{"formula": "As₂Sc₂Zr", "sg": "No. 127", "xc": "r2SCAN meta-GGA", "magnetic moment [Bohr magnetons per atom]": 0.00}
{"formula": "La2NiPuO8", "sg": "P-1", "xc": "r2SCAN+U", "magnetic moment [Bohr magnetons per atom]": 0.17}
{"formula": "Ba₂Br₂Cu₂O₁₁Te₄", "sg": "No. 2", "xc": "r2SCAN meta-GGA", "magnetic moment [Bohr magnetons per atom]": 0.00}
{"formula": "Mn2CoGe", "sg": "P4/mmm", "experiment": "Mn2CoGe (F-43m): saturation moment per atom = 0.7475 μB (polycrystal, 5 K, SQUID)", "xc": "r2SCAN meta-GGA", "magnetic moment [Bohr magnetons per atom]": 2.23}
{"formula": "Cr₂FeGe", "sg": "No. 40", "xc": "r2SCAN meta-GGA", "magnetic moment [Bohr magnetons per atom]": 0.00}
{"formula": "NaMn2VF8", "sg": "Cmmm", "xc": "r2SCAN+U", "magnetic moment [Bohr magnetons per atom]": 0.00}
{"formula": "B₂Co₄O₂₅S₆", "sg": "No. 2", "xc": "r2SCAN+U", "magnetic moment [Bohr magnetons per atom]": 0.00}
{"formula": "BrCuIO₂Sr₂", "sg": "No. 107", "xc": "r2SCAN+U+rVV10", "magnetic moment [Bohr magnetons per atom]": 0.00}
{"formula": "Zr2Ni9Cu", "sg": "P4/mmm", "xc": "r2SCAN meta-GGA", "magnetic moment [Bohr magnetons per atom]": 0.14}
{"formula": "AuMoPd₆", "sg": "No. 123", "xc": "r2SCAN meta-GGA", "magnetic moment [Bohr magnetons per atom]": 0.00}
{"formula": "CoCrGeO₆", "sg": "No. 102", "xc": "r2SCAN+U", "magnetic moment [Bohr magnetons per atom]": 0.11}
{"formula": "HfCoZn11", "sg": "C2/m", "xc": "r2SCAN meta-GGA", "magnetic moment [Bohr magnetons per atom]": 0.09}
{"formula": "Br₆CuScTl", "sg": "No. 5", "xc": "r2SCAN+U+rVV10", "magnetic moment [Bohr magnetons per atom]": 0.00}
{"formula": "Au₃MnPd₄", "sg": "No. 139", "xc": "r2SCAN meta-GGA", "magnetic moment [Bohr magnetons per atom]": 0.59}
{"formula": "Cr₃O₂₄Ta₈", "sg": "No. 25", "xc": "r2SCAN+U", "magnetic moment [Bohr magnetons per atom]": 0.08}
{"formula": "CdF₈NaZn₂", "sg": "No. 82", "xc": "r2SCAN meta-GGA", "magnetic moment [Bohr magnetons per atom]": 0.08}